compound, symmetry, case, expt., method, remark, result
NpSn3, P4/mmm, -, "NpSn3 (AuCu3 type, Pm-3m): ordered moment = 0.29 μB (for Np, from Mössbauer effect, not neutrons)", DFT-LDA, -, density of states within about 0.4 eV of the Fermi level 1.793 states/eV per atom; largest spin moment on one atom 3.625 μB
Nb3MnSi2Sn2, "P-6m2, hexagonal", -, -, PET-OMat-S (machine-learned potential), -, formation energy -0.15 eV/atom
VBaO3, "Pm-3m, cubic", "uniaxial ε_[111] = +3%, ε⊥ = 0", -, LAK, -, density of states within about 0.2 eV of the Fermi level 0.315 states/eV per atom; spin polarisation near the Fermi level 99.98 %
BaMn4O7, P63/m, -, -, GGA-PBEsol, not the ground state; without LO-TO splitting, highest zone-center phonon 582 cm-1
Al4CuPt5, "P4/mmm, tetragonal", -, -, GGA-PBEsol, doubtful: the cell is unstable against strain in DFT, elastic constant C11 201.5 GPa; elastic constant C12 244.2 GPa; elastic constant C13 145.9 GPa; elastic constant C33 390.1 GPa; elastic constant C44 82.29 GPa
CrVO4-type PVO4, Cmcm, spins parallel, "PVO4 (Cmcm): ordered moment = 0.8 μB (for V, 2 K, neutron powder diffraction)", HSE03, -, largest spin moment on one atom 1.883 μB
Ni2MnV, "I4/mmm, tetragonal", -, -, GGA-PBEsol, doubtful, elastic constant C12 191.9 GPa; elastic constant C13 151.3 GPa; elastic constant C33 372.1 GPa; elastic constant C44 157.4 GPa; largest spin moment on one atom 2.037 μB; Poisson's ratio (Hill average) 0.274
IrMo2Ge2, "P4/mbm, tetragonal", -, -, r²SCAN, -, formation energy 0.06 eV/atom